Simulation summary

1. BaCaTi2O6 [P4/mmm], +4.5% biaxial strain in the (001) plane: PBEsol volume 13 Å³/atom
2. HfMoO<sub>5</sub> [I4mm, #107]: r2SCAN volume 19 Å³/atom
3. MgZn<sub>2</sub>O<sub>3</sub> [Cm, #8], -1.2% biaxial strain in the (100) plane: SevenNet-0 (machine-learned potential) volume 12 Å³/atom
4. CdHg<sub>4</sub>S<sub>5</sub> [R3m, #160], -1.6% biaxial strain in the (0001) plane: PBEsol volume 25 Å³/atom
5. KMgBi [P4/nmm, #129]: r2SCAN volume 34 Å³/atom
6. Pd<sub>3</sub>Ru<sub>3</sub>GeSi<sub>2</sub> [P-6, #174]: PBEsol volume 14 Å³/atom
7. Mn2IrPd [P4/mmm]: PBE (remark: not the ground state) volume 15 Å³/atom
8. lead dibromide [P4<sub>2</sub>/mnm, #136], -1% biaxial strain in the (001) plane: MACE-MPA-0+D3(BJ) (machine-learned potential) volume 38 Å³/atom; vs experiment: unstrained PbBr2 (Pnma): volume 30.34 Å³/atom (diffraction)
9. AlInGa2S6 [R3, #146]: PBE+D3 volume 19 Å³/atom
10. Li3Ni3MnO8 [C2/m]: PBE+U volume 9 Å³/atom
11. LiI [Fm-3m], at 4 GPa: PET-OMat-S (machine-learned potential) volume 24 Å³/atom; vs experiment: LiI (Fm-3m) at ambient pressure: volume 27.00 Å³/atom (diffraction)
12. TiSiC<sub>2</sub> [Cm, #8]: SevenNet-0 (machine-learned potential) volume 12 Å³/atom
13. SiTi [Fm-3m], -0.5% biaxial strain in the (001) plane: LDA volume 15 Å³/atom
14. anti-Ruddlesden-Popper Ca4Sb2O [I4/mmm], +1.6% biaxial strain in the (001) plane: CHGNet 0.3.0 (machine-learned potential) volume 26 Å³/atom; vs experiment: unstrained Ca4Sb2O (I4/mmm): volume 25.53 Å³/atom (diffraction)
15. BaAl<sub>2</sub>ZrO<sub>6</sub> [R32, #155]: PBEsol volume 11 Å³/atom
16. ZrSiC<sub>2</sub> [P6<sub>3</sub>mc, #186]: PW91 volume 13 Å³/atom
17. ScSbSeTe<sub>2</sub> [P2<sub>1</sub>/m, #11]: PET-OMAD-S+D3(BJ) (machine-learned potential) volume 27 Å³/atom
18. CdZn3Se4 [Pm]: revPBE+D3 volume 24 Å³/atom
19. HfZr<sub>2</sub>GeO<sub>8</sub> [Amm2, #38], at 3 GPa: r2SCAN volume 11 Å³/atom
20. AgMg<sub>3</sub> [P6<sub>3</sub>/mmc, #194]: EAM (force field) volume 21 Å³/atom
21. MnFe<sub>2</sub>Pd<sub>4</sub>Ni<sub>5</sub> [P4mm, #99], -3.6% biaxial strain in the (110) plane: PET-OMat-S (machine-learned potential) volume 12 Å³/atom
22. diantimony pentoxide [P2<sub>1</sub>/c, #14], +0.8% biaxial strain in the (100) plane: PBEsol volume 12 Å³/atom; vs experiment: unstrained Sb2O5 (C2/c): volume 11.37 Å³/atom (diffraction)
23. In2NAs [P3m1]: PET-MAD-S 1.6 (machine-learned potential) volume 21 Å³/atom
24. NbWSe<sub>3</sub>Te [P3m1, #156], -1.5% biaxial strain in the (0001) plane: PBE+D3(BJ) volume 21 Å³/atom